Calculations on BeIn2V2 in Cmce, #64 with PBE yield a mean atomic volume of 16.8 Å^3/atom. With WC, we obtain for AlGa2P3 in Imm2, #44 (under 8 GPa) a mean atomic volume of 19.0 Å^3/atom. Calculations on Ge2Sc2Te5 in P-3m1, #164 with LDA yield a mean atomic volume of 27.1 Å^3/atom. With MACE-MPA-0 (machine-learned potential), we obtain for GeSi2Sn in P-4m2, #115 (biaxially strained by +1.5% in the (001) plane) a mean atomic volume of 24.9 Å^3/atom. Calculations on L10 PdPt in P4/mmm, #123 with EAM (force field) yield a mean atomic volume of 14.7 Å^3/atom. Calculations on HfO3Sr in Cmcm, #63 with PET-OMAD-S (machine-learned potential) yield a mean atomic volume of 13.4 Å^3/atom. With SevenNet-l3i5 (machine-learned potential), we obtain for Ge2Sn3 in P4/mbm, #127 a mean atomic volume of 24.6 Å^3/atom. With PET-OMat-S (machine-learned potential), we obtain for MoSiC2 in P63mc a mean atomic volume of 11.6 Å^3/atom. Calculations on C15 CaPd2 in Fd-3m (at 8 GPa) with MACE-MPA-0 (machine-learned potential) yield a mean atomic volume of 17.9 Å^3/atom. Calculations on Mg2STe in R3m, #160 with PBEsol yield a mean atomic volume of 27.5 Å^3/atom. With PET-MAD-S 1.6 (machine-learned potential), we obtain for InMgP2Rb in P-4m2, #115 a mean atomic volume of 30.7 Å^3/atom. With PBE+D3(BJ), we obtain for K2Te3 in Pnma (+2.25% biaxial strain in the (001) plane) a mean atomic volume of 37.3 Å^3/atom. In the lab, unstrained K2Te3 (Pnma) shows a volume of 37.70 Å³/atom (diffraction). With LDA, we obtain for wurtzite AsIn in P63mc, #186 (biaxially strained by +1.5% in the (0001) plane) a mean atomic volume of 28.1 Å^3/atom. As measured, unstrained AsIn (F-43m) has a volume of 27.79 Å³/atom (diffraction). Calculations on AlB2-type B2Lu in P6/mmm, #191 with PBEsol yield a mean atomic volume of 10.9 Å^3/atom. Experimentally, it has a volume of 11.26 Å³/atom (diffraction). Calculations on rocksalt SnTe in Fm-3m, #225 (biaxially strained by -1% in the (001) plane) with LAK yield a mean atomic volume of 34.3 Å^3/atom. When unstrained SnTe (Fm-3m) is measured, the volume is 31.55 Å³/atom (diffraction). Calculations on ZrCo6Ge6 in P6/mmm with LDA yield a mean atomic volume of 12.6 Å^3/atom. In experiments on it, the volume is 13.32 Å³/atom (diffraction). With PBE, we obtain for L12 Fe3Pt in Pm-3m, #221 a mean atomic volume of 13.1 Å^3/atom. When it is measured, the volume is 12.97 Å³/atom (diffraction). With PBEsol, we obtain for BCaNSi in P4/nmm, #129 a mean atomic volume of 12.5 Å^3/atom. Calculations on Fe2GaN in P21 (+2% biaxial strain in the (010) plane) with PBEsol yield a mean atomic volume of 10.6 Å^3/atom. Calculations on wurtzite InP with PBEsol+D3(BJ) yield a mean atomic volume of 24.6 Å^3/atom. Experimentally, InP (F-43m) has a volume of 25.27 Å³/atom (diffraction). With PBEsol, we obtain for O4TiZr in Cmmm, #65 a mean atomic volume of 11.5 Å^3/atom. With PBEsol, we obtain for Pt2Sn3 in P63/mmc, #194 a mean atomic volume of 21.4 Å^3/atom. Experiment gives Pt2Sn3 (P63/mmc) a volume of 21.08 Å³/atom (diffraction). With r²SCAN, we obtain for BIn2OTi4 in P-3m1, #164 a mean atomic volume of 15.4 Å^3/atom. Calculations on Zn8S2Se3Te3 in Pm (-4.5% biaxial strain in the (001) plane) with Stillinger-Weber (force field) yield a mean atomic volume of 23.1 Å^3/atom.